## orthorhombic HgCdCs₄Te₄ (space group I222, No. 23)
r2SCAN results
E_form: -1.0 eV atom⁻¹

## orthorhombic Cu₂CoSc₃ (space group Cmmm, No. 65), (010) face, film thickness 20.2 Å
SevenNet-0 (machine-learned potential) results
surface energy: 1.0 J/m2

## Mg3Zn5O8 (space group R3m), Y substituting for Mg (site 3 of 3), 1 in 9
BEEF-vdW results
computed largest eigenvalue gap in the neighborhood of the Fermi level: 0.973 eV
computed HOMO-LUMO gap: 0.000 eV

## monoclinic ZnCd₂Mg₂S₅ (space group Cm, No. 8), (010) face, film thickness 4.0 Å
PBEsol results
ionization potential: 6.3 eV

## trigonal GaCaLiF₆ (space group P312, No. 149), (11-20) face, film thickness 7.6 Å
r²SCAN-L results
ionization potential: 8.4 eV

## alpha-stannous sulfide
rSCAN results
computed largest eigenvalue gap in the neighborhood of the Fermi level: 1.185 eV
computed HOMO-LUMO gap: 1.185 eV
experimental value: band gap = 1.01 eV (powder, diffuse reflectance spectroscopy)

## rhombohedral In₂ScNaCl₆ (space group R3, No. 146), neutral indium vacancy (site 1 of 2), 30 atoms/cell
HSE06 results
computed largest eigenvalue gap in the neighborhood of the Fermi level: 2.085 eV
computed HOMO-LUMO gap: 0.969 eV
total spin moment ms of the cell: 0.999 Bohr magnetons
largest local magnetic moment (spin contribution): 0.447 Bohr magnetons

## TiSi2NbC4 (space group P3m1), neutral O interstitial, 32-atom cell
r2SCAN results
electronic density of states near the Fermi level (within about 0.4 eV): 0.168 states/eV per atom